compound, symmetry, system, method, remark, result, observed
monoclinic CuNi2I6, "C2/m, monoclinic", -, PBE+D3(BJ), not the ground state, mean spacing of the layers 6.375 Å, -
GaAl3PSb3, Cm, "(010) surface, 10.6 Å film", HSE06, -, electron affinity 4.21 eV, -
tetragonal Li3Cl2I(100), "I4/mmm, tetragonal", slab thickness = 5.8 Å, PBEsol, doubtful: the cell's symmetry or starting geometry may have kept it from a lower structure, mean distance to the nearest neighbour 2.541 Å; distance between the film's outermost nuclei 4.238 Å; shortest distance between two atoms 2.419 Å, -
Z phase (NbCrN), -, "point defect Vac_{Cr}×, 24-atom cell, chemical potentials of the pure elements", PBE, -, formation energy 2.75 eV, -
monoclinic Rh3Te4(001), "C2/m, monoclinic", slab thickness = 11.9 Å, PBE, -, work function 4.69 eV, -
monoclinic Pb5S4Te(010), "C2/m, monoclinic", slab thickness = 4.3 Å, PBE, -, mean distance to the nearest neighbour 2.756 Å; distance between the film's outermost nuclei 2.821 Å; shortest distance between two atoms 2.709 Å, -
chalcopyrite copper indium selenide(110), -, slab thickness = 8.1 Å, PBEsol, -, ionization potential 5.05 eV, "CuInSe2 (I-42d): ionisation energy = 5.65 eV (single crystal, (011) face, photoelectron spectroscopy)"
rhombohedral Ag2Cu2Al, "R3m, rhombohedral", -, revPBE, -, density of states within about 0.4 eV of the Fermi level 0.282 states/eV per atom, -
In2Te5, Cmc21, "sheet, 1 layer", HSE06@PBE, -, theoretical smallest direct gap 1.860 eV, -
Hf2Ti3N5, I4/mmm, "O substituting for N (next to 1 Hf and 5 Ti), 20% O", PBEsol, -, density of states within about 0.4 eV of the Fermi level 0.415 states/eV per atom, -
rhombohedral MgNiO2, "R-3m, rhombohedral", -, PBEsol, -, theoretical widest gap near the Fermi level 1.009 eV; theoretical gap between filled and empty levels 1.009 eV, -
orthorhombic niobia, "Pbam, orthorhombic", -, r2SCAN, -, theoretical widest gap near the Fermi level 2.876 eV; theoretical gap between filled and empty levels 2.876 eV, "Nb2O5 (orthorhombic, Pbam): band gap = 3.5 eV"